DFT results

## FeAs2S4 (Pnma), at 3 GPa
rev-vdW-DF2 results
remark: doubtful
calculated minimum direct energy gap: 0.607 eV

## monoclinic Rb2GeSe3 (C2/m, #12), -2.4% strain along the [001] axis, no transverse cell relaxation
PBE0@PBE results
calculated minimum direct energy gap: 3.240 eV

## M'-yttrium tantalate
HSE06@PBE results
calculated minimum direct energy gap: 6.377 eV
lab value: YTaO4 (C2/c): band gap 5.0 eV (transmittance)

## monoclinic LiAlCl2Br2 (Cm, #8)
hybrid DFT (HSE06) results
calculated minimum direct energy gap: 4.520 eV

## Ga3Se2S (Cm)
PBE+D2 results
calculated minimum direct energy gap: 1.038 eV

## rhombohedral LaBiFe2O6 (R3, #146), biaxially strained by -1% in the (0001) plane
DFT (PBE) results
calculated minimum direct energy gap: 0.854 eV
lab value: unstrained LaBiFe2O6 (orthorhombic perovskite, Pnma): band gap 2.17 eV (ceramic, UV-Vis-NIR diffuse reflectance)

## GaAl2Sb2As (Imm2), +1% biaxial strain in the (001) plane
HSE06@PBE results
calculated minimum direct energy gap: 1.152 eV

## ReO3-type scandium fluoride
PBE0 results
calculated minimum direct energy gap: 10.15 eV

## trigonal SnSi4C5 (P3m1, #156), biaxially strained by -2.4% in the (0001) plane
hybrid DFT (HSE06) results
calculated minimum direct energy gap: 3.037 eV

## C40 molybdenum disilicide
hybrid DFT (HSE06) results
calculated minimum direct energy gap: 1.140 eV

## monoclinic Pb8S3Se5 (Pm, #6), +1.6% biaxial strain in (001), no Poisson relaxation
hybrid DFT (HSE06) results
calculated minimum direct energy gap: 0.952 eV

## 4H-PbI2 (P63mc)
PBE0 results
calculated minimum direct energy gap: 3.521 eV
lab value: PbI2 (P63mc): band gap 2.46 eV (nanostructure, 6 nm, band-edge photoluminescence peak wavelength)